r2SCAN run on terbium scandium sulfide (TbScS2) [R-3m, No. 166] finished: V/N = 19.4 Å³ per atom
r²SCAN, from the optical spectrum run on strontium yttrium sulfide (SrYS2) [Fd-3m, No. 227] finished: ωp,intra = 4.17 eV
r²SCAN, averaged at 300 K run on CuAlCl4 [P-42c] finished: avg. mh* = 13.26 m₀
r2SCAN run on lithium copper bromide (LiCu4Br5) [Imm2, No. 44] finished: mode-averaged longitudinal polar-optical phonon energy = 23 meV
r2SCAN run on thallium scandium telluride (TlScTe2) [P63/mmc, No. 194] finished: D_calc = 6.49 g/cm3, decomposition energy (negative if stable) = 19 meV atom⁻¹, cohesion energy = 3.73 eV/atom
r2SCAN run on marcasite-type OsSb2 finished: net magnetization = 0.00 Bohr magnetons per atom
r²SCAN+rVV10 run on CsBeVO4 [F-43m] finished: E_form = -2.72 eV/atom
HSE06 run on sodium aluminum selenide (NaAlSe2) [I4/mcm, No. 140] finished: V/N = 23.1 Å³ per atom [measured: NaAlSe2 (C2/c): volume = 24.88 Å³/atom (diffraction)]